{"formula": "CdZn4SSe4", "sg": "Imm2, no. 44", "case": "(100) face, 8.0-Å-thick slab", "xc": "DFT-PBEsol", "calculated Eg^dir [eV]": 1.849}
{"formula": "Si (elemental silicon)", "case": "(001) face, 12.2 Å film with H-terminated surfaces", "xc": "HSE06@PBE", "calculated Eg^dir [eV]": 1.731, "measured": "bulk Si (Fd-3m): smallest direct gap = 3.4 eV (298 K, at Γ)"}
{"formula": "MgTe", "case": "(110) film, about 12 Å thick, with Se for the outermost Te", "xc": "PW91", "calculated Eg^dir [eV]": 0.711}
{"formula": "tetradymite-type Bi2Se2Te", "case": "2D form, 2L", "xc": "PBE+D3(BJ)", "calculated Eg^dir [eV]": 0.714, "measured": "bulk Bi2Se2Te (alloy, R-3m): band gap = 0.25 eV (ARPES at 10-80 K)"}
{"formula": "WSeS (tungsten sulfide selenide)", "sg": "C2/m, no. 12", "case": "2D form, 2L", "xc": "PBE+D3(BJ)", "calculated Eg^dir [eV]": 1.517, "measured": "WSeS (alloy, P63/mmc): optical gap = 1.77 eV (1 layer, micro-photoluminescence peak)"}
{"formula": "3R-MoSSe", "sg": "R3m, no. 160", "case": "2D form, 2L", "xc": "rev-vdW-DF2", "calculated Eg^dir [eV]": 1.157}
{"formula": "In2S3 (indium sulphide)", "sg": "R-3, no. 148", "xc": "hybrid DFT (HSE06)", "calculated Eg^dir [eV]": 1.835, "measured": "In2S3 (β, I41/amd): smallest direct gap = 2.03 eV (300 K, optical)"}
{"formula": "InGa2As3", "sg": "Imm2, no. 44", "case": "(010) face, 12.5-Å-thick slab", "xc": "SCAN", "calculated Eg^dir [eV]": 0.966}
{"formula": "ordered Ga0.75Al0.25N", "sg": "P3m1, no. 156", "case": "(11-20) face, 4.8-Å-thick slab", "xc": "HSE06@PBE", "calculated Eg^dir [eV]": 2.523, "measured": "Ga0.75Al0.25N (alloy, P63mc): band gap = 3.95 eV (film, 106 nm, 300 K, spectroscopic ellipsometry)"}
{"formula": "Cs2SnBr2I4", "sg": "I4/mmm", "case": "(101) surface, 20.5 Å film", "xc": "HSE06@PBE", "calculated Eg^dir [eV]": 1.302, "measured": "Cs2SnBr2I4 (alloy, Fm-3m): optical gap = 1.4 eV (film, UV-vis-NIR absorption edge)"}
{"formula": "zinc-blende aluminium nitride", "case": "(110) face, 9.3-Å-thick slab", "xc": "PBEsol+D3(BJ)", "calculated Eg^dir [eV]": 2.920, "measured": "AlN (F-43m): smallest direct gap = 5.93 eV (film, spectroscopic ellipsometry)"}
{"formula": "GaBP2", "sg": "P3m1, no. 156", "case": "(11-20) face, 7.0-Å-thick slab", "xc": "PBE+D4", "calculated Eg^dir [eV]": 1.217}